Calculated properties

compound & space group & case & method & remark & result & experiment \\
\hline
Ga2O3 & Pbcn & -1% biaxial strain in the (100) plane & r2SCAN meta-GGA & - & a-axis lattice constant 7.433 Å; lattice constant b 4.946 Å; lattice parameter c 5.059 Å; density ρ 6.693 g/cm³; mean nearest-neighbor separation 1.925 Å; shortest O–neighbor distance in the first coordination shell 1.920 Å & unstrained Ga2O3 (hexagonal): density 6440 kg/m³ \\
ordered Cd$_{0.8}$Zn$_{0.2}$S$_{0.6}$Se$_{0.4}$ & Imm2 & - & HSE06 hybrid DFT & - & calculated smallest direct gap 1.741 eV & - \\
AuK4RbSb2 & No. 166 & - & DFT (PBEsol) & - & calculated smallest direct gap 1.198 eV & - \\
TiFeB2 & Amm2 & - & optB88-vdW & - & net spin moment 0.4 Bohr magnetons per atom & - \\
RbAgTl$_{2}$BrCl$_{3}$ & Pm & - & LAK & - & conduction-band effective mass 0.40 mₑ & - \\
In$_{5}$Ga$_{2}$Sb$_{7}$ & I-4m2 & - & PET-OMAD-S (machine-learned potential) & without LO-TO splitting & highest phonon wavenumber at q = 0 (without LO–TO splitting) 202 cm^-1 & - \\
ordered Cd$_{0.25}$Zn$_{0.75}$Se$_{0.75}$Te$_{0.25}$ & R3m & - & DFT-LDA & without LO-TO splitting & highest phonon wavenumber at q = 0 (without LO–TO splitting) 243 cm^-1 & - \\
rocksalt barium telluride & Fm-3m & (001) biaxial strain, ε$_{∥}$ = +1.5%, ε$_{⊥}$ = 0 & PET-MAD-S 1.6+D3(BJ) (machine-learned potential) & - & strain-induced change in total energy 5.086 meV/atom; half-trace of the in-plane stress tensor (compression negative) 1.181 GPa & - \\
PbBrI & P2$_{1}$/m & -1% equibiaxial strain in (100) & r2SCAN+rVV10 & - & mean atomic volume 39 Å³ per atom & - \\
A15 V$_{3}$Sn & - & - & TM & - & calculated band-gap energy 0.0 eV & band gap 0 eV (a metal, no gap) \\
Ti$_{3}$PtN & Pm-3m & - & DFT (PBEsol) & - & electronic density of states near the Fermi level (within about 0.2 eV) 0.740 states/eV per atom; Voigt–Reuss–Hill shear modulus 101.0 GPa; polycrystalline Young's modulus (Hill) 262.8 GPa; elastic stiffness constant C$_{11}$ 410.4 GPa; elastic stiffness constant C$_{12}$ 123.8 GPa; elastic stiffness constant C$_{44}$ 79.73 GPa & - \\
Nb$_{4}$W & I4/m & -0.75% equibiaxial strain in (001) & MACE-MPA-0 (machine-learned potential) & - & mean atomic volume 18 Å³ per atom & - \\